{"compound": "Zr5Au4Co", "space_group": "P4/mmm, No. 123", "method": "vdW-DF", "calculated energy gap [eV]": 0.0}
{"compound": "GaAl7As8", "space_group": "Pmm2", "method": "r2SCAN", "volume [Å^3/atom]": 23}
{"compound": "MgAg2SiTe4", "space_group": "I-42m, No. 121", "system": "-1.5% uniaxial strain parallel to [110]", "method": "HSE06", "volume [Å^3/atom]": 31}
{"compound": "Mg4RuCu3", "space_group": "P4/mmm, No. 123", "method": "PET-OMat-S (machine-learned potential)", "remark": "without LO-TO splitting", "highest phonon wavenumber at q = 0 (without LO–TO splitting) [cm⁻¹]": 286}
{"compound": "LaCoPdSb2", "space_group": "P4/nmm, No. 129", "method": "LDA", "N(E) within ~0.2 eV of E_F [states/eV per atom]": 0.493}
{"compound": "Cd2HgZnSe4", "space_group": "Imm2, No. 44", "method": "PBEsol", "volume [Å^3/atom]": 27}
{"compound": "PtPd2Se6", "space_group": "C2/m", "method": "optB88-vdW", "remark": "doubtful: it includes the strain energy of another functional's geometry", "formation enthalpy [eV per atom]": -0.3}
{"compound": "B5AlN4As2", "space_group": "R3", "method": "MACE-MPA-0 (machine-learned potential)", "G_Hill [GPa]": 59.79, "Young's modulus E in the Hill approximation [GPa]": 155.5, "elastic modulus C11 [GPa]": 256.7, "elastic modulus C12 [GPa]": 102.0, "elastic modulus C13 [GPa]": 76.92, "elastic modulus C33 [GPa]": 171.8}
{"compound": "4H-Ag", "method": "PBEsol", "volume [Å^3/atom]": 17, "experimental value": "volume = 18.04 Å³/atom (diffraction)"}
{"compound": "Mg7Pb", "space_group": "P-6m2, No. 187", "method": "PBEsol", "N(E) within ~0.2 eV of E_F [states/eV per atom]": 0.429}
{"compound": "Pu", "space_group": "Fddd, No. 70", "system": "+1.2% isotropic strain within the (010) plane", "method": "r2SCAN", "remark": "doubtful", "frequency of the lowest Γ-point optical mode (negative values denote imaginary frequencies) [cm⁻¹]": 116.7}
{"compound": "As4Se2S3", "space_group": "C2/c, No. 15", "method": "rev-vdW-DF2", "volume [Å^3/atom]": 25}